Computed values

r²SCAN predicts that the (100) surface of TaW3B4 (Cm) (remark: on the first side of (100), N next to Ta, H to B and Ta) has a r2SCAN NH₃* dissociation barrier of 1.36 eV, a DFT-r2SCAN reaction barrier for NH₃ dissociation starting from the free molecule and clean surface of 0.26 eV, a r2SCAN dissociative adsorption energy of NH₃ (adjacent fragments) of -0.20 eV and a r2SCAN transition-state energy for NH₃ dissociation of 0.26 eV.
r²SCAN gives hexagonal Zr₃N₄(112̄0) surface (P6₃/m) an E_vac − E_VBM of 5.20 eV.
rev-vdW-DF2 predicts that hexagonal GaAl₃N₄ (P6₃mc) has a theoretical density of 3.96 g/cm³ and an energy above the convex hull of competing phases of 3 meV atom⁻¹.
r2SCAN+rVV10 gives hexagonal Rb₂Sc₆Te₉ (P6₃/mcm) a theoretical density of 4.78 g/cm³, an energy above the convex hull of competing phases of 25 meV atom⁻¹, a cohesive energy E_c of 4.35 eV/atom and a total DOS at the Fermi energy of 0.43 per eV per atom.
r²SCAN gives monoclinic Lu₄GaTe₃ (P2/c) a theoretical density of 8.83 g/cm³, an energy above the convex hull of competing phases of -10 meV atom⁻¹, a cohesive energy E_c of 4.59 eV/atom and a total DOS at the Fermi energy of 0.28 per eV per atom.
a learned potential, on slabs that it relaxed and DFT didn't predicts that SrBi2O4 (C2/m) has a Wulff-averaged surface energy from slabs optimized by a machine learning interatomic potential without DFT relaxation of 0.28 J m-2, a Wulff area fraction of the main facet family from slabs relaxed with a machine-learning potential but not with DFT of 57 %, a Wulff shape flatness (MLIP-relaxed slabs, no DFT relaxation) of 2.46, a Wulff shape elongation (MLIP-relaxed slabs, no DFT relaxation) of 1.56 and an equilibrium morphology sphericity (slabs optimised by ML potential, not by DFT) of 0.74.
r2SCAN+U gives Li2PbW3O12 (P2/c) a cell volume per atom of 11.5 Å³ per atom.
r²SCAN predicts that hexagonal Ca₂NiSi₃ (P6/mmm) has a magnetic moment per atom of 0.00 μ_B/atom.
r2SCAN+rVV10 predicts that tetragonal TaNb₂Pb (P4/nmm) has a magnetic moment per atom of 0.00 μ_B/atom.
r²SCAN predicts that orthorhombic Ba₃NiCu₂ (Cmcm) has a bulk modulus B_0 of 9 GPa.
r²SCAN gives Sr8Fe8O23 (I4/mmm) a calculated electronic band gap of 0.00 eV.
r²SCAN gives hexagonal Hf₇N(101̄3) surface (P6₃/mmc) a γ_surf of 2.10 J m-2.
r²SCAN gives orthorhombic Hf₁₃Mo₃N₁₆ (Cmmm) a modulus of elasticity in shear of 148 GPa and a tensile modulus of 369 GPa.
G0W0@r2SCAN predicts that orthorhombic ZnBe₂S₃ (Cmc2₁) (start: r²SCAN) has a smallest direct quasiparticle gap from G0W0 on top of r2SCAN of 5.58 eV and a direct QP gap minus fundamental QP gap (G_0W_0 from r2SCAN) of 0.17 eV.
HSEsol predicts that triclinic RbAs₃O₆ (P1̄) has a magnetic moment per atom of 0.00 μ_B/atom.
r2SCANh predicts that BaAl2C2 (P-3m1) has a calculated smallest direct gap of 0.86 eV, a calculated band gap with SOC of 0.40 eV, a theoretical density of 4.70 g/cm³ and an energy above the convex hull of competing phases of 144 meV atom⁻¹.
As measured, Co3Al2Si3O12 (Ia-3d) has a volume of 9.41 Å³/atom (diffraction). r2SCAN+U predicts that Co3Al2Si3O12 (Ia-3d) has a cell volume per atom of 9.4 Å³ per atom.
r²SCAN gives AlTiN2 (R-3m) a theoretical density of 4.79 g/cm³, an energy above the convex hull of competing phases of 216 meV atom⁻¹, a cohesive energy E_c of 6.03 eV/atom and a total DOS at the Fermi energy of 0.32 per eV per atom.
r²SCAN predicts that U2Ta4Al7 (R-3m) has a cell volume per atom of 17.6 Å³ per atom.
r²SCAN predicts that orthorhombic YNb₂O₆ (Pmc2₁) (remark: the magnetic order is undecided) has a site magnetic moment (max.) of 0.24 Bohr magnetons, a saturation magnetization of 0.10 T, an absolute DOS spin polarization at E_F of 90 % and an energetic preference for ferromagnetism over the lowest-lying alternative ordering of 0.0 meV per magnetic atom.
r²SCAN gives hexagonal DyRhIn (P6̄2m) a modulus of elasticity in shear of 32 GPa and a tensile modulus of 87 GPa.
r²SCAN predicts that tetragonal Ba₆Mg₂₁Al₂ (I4/mmm) (remark: the magnetic order is undecided) has a magnetic moment per atom of 0.03 μ_B/atom.
r²SCAN predicts that cubic Mn₆TiO₈ (Fm3̄m) has a modulus of elasticity in shear of 58 GPa and a tensile modulus of 152 GPa.
HSE predicts that tetragonal RbK₂Tl₂In₂I₇ (I4/mmm) has a cell volume per atom of 45.6 Å³ per atom.